{"compound": "Gd7Cu16TaO32", "space_group": "P1", "method": "r2SCAN+U", "enthalpy of formation [eV atom⁻¹]": -1.86}
{"compound": "ordered W₀.₃₇₅Mo₀.₆₂₅", "space_group": "Pmm2", "method": "r²SCAN", "volume [Å3/atom]": 15.7}
{"compound": "SZnZr", "space_group": "P4/nmm", "method": "HSE06", "volume [Å3/atom]": 17.8}
{"compound": "Al₆CoGe₂", "space_group": "P-62m", "method": "r²SCAN", "net magnetization [Bohr magnetons per atom]": 0.00}
{"compound": "cerium gallate", "space_group": "R-3c", "method": "HSE06", "remark": "the magnetic order is undecided", "net magnetization [Bohr magnetons per atom]": 0.00}
{"compound": "N₃NaSi₂", "space_group": "Imm2", "method": "r2SCAN+rVV10", "bulk elastic modulus [GPa]": 189}
{"compound": "Ac₄BaNiS₄(010)", "space_group": "Cmcm", "system": "spin-paired calculation", "method": "r²SCAN", "E_vac − EF [eV]": 1.18}
{"compound": "K3AgSn2O6", "space_group": "P21", "method": "r²SCAN", "bulk elastic modulus [GPa]": 36}
{"compound": "PPtSc", "space_group": "P-62m", "method": "r²SCAN", "bulk elastic modulus [GPa]": 152}
{"compound": "AlAs₇Be₈GdNa₇O₃₂", "space_group": "C2", "method": "HSE06", "computed band gap [eV]": 5.12}
{"compound": "ordered RuAs₀.₅P₀.₅", "space_group": "P2₁/m", "method": "r2SCAN+rVV10", "bulk elastic modulus [GPa]": 206}
{"compound": "cubic perovskite rubidium niobate", "method": "PBEsol", "bulk elastic modulus [GPa]": 188}
{"compound": "Al₂Ni₁₀Y₅", "space_group": "Imm2", "method": "r²SCAN", "ρ_calc [g/cm^3]": 6.57, "signed distance to the hull of all other phases (positive above) [meV per atom]": 55, "energy of cohesion [eV atom⁻¹]": 4.78, "electronic DOS g(EF) [per eV per atom]": 0.63}
{"compound": "C₁₈InSi₁₇Ta₃₅Ti(01-11)", "space_group": "P3m1", "method": "r²SCAN", "surface energy [J/m^2]": 2.29}
{"compound": "silicon disulfide", "space_group": "P4₂/nmc", "method": "r2SCAN+rVV10", "enthalpy of formation [eV atom⁻¹]": -0.70, "experiment": "SiS2 (Ibam): formation enthalpy = -250 kJ/mol (298 K, thermochemical tables)"}
{"compound": "BaO₁₂W₆", "space_group": "R-3", "method": "r²SCAN", "volume [Å3/atom]": 12.6}
{"compound": "AlNaSSe₂SiTe", "space_group": "P1", "method": "r2SCAN+rVV10", "enthalpy of formation [eV atom⁻¹]": -0.86}
{"compound": "CuBi", "space_group": "Pmma", "method": "r2SCAN+rVV10", "net magnetization [Bohr magnetons per atom]": 0.00}
{"compound": "AcPtSn", "space_group": "P-62m", "method": "r²SCAN", "bulk elastic modulus [GPa]": 88}
{"compound": "F₄NaTl", "space_group": "I4₁/amd", "method": "r2SCAN+rVV10", "ρ_calc [g/cm^3]": 6.63, "energy of cohesion [eV atom⁻¹]": 3.59}
{"compound": "AsBe₃N", "space_group": "R3c", "method": "r²SCAN", "ρ_calc [g/cm^3]": 4.04, "signed distance to the hull of all other phases (positive above) [meV per atom]": 430, "energy of cohesion [eV atom⁻¹]": 4.08}
{"compound": "I₁₂Mg₇Te(31-42)", "space_group": "R-3", "method": "r2SCAN+rVV10", "surface energy [J/m^2]": 0.26}
{"compound": "InBO3", "space_group": "P6322", "method": "r²SCAN", "net magnetization [Bohr magnetons per atom]": 0.00}
{"compound": "Al2TiO5", "space_group": "Pnma", "method": "HSE06", "computed smallest direct gap [eV]": 5.78}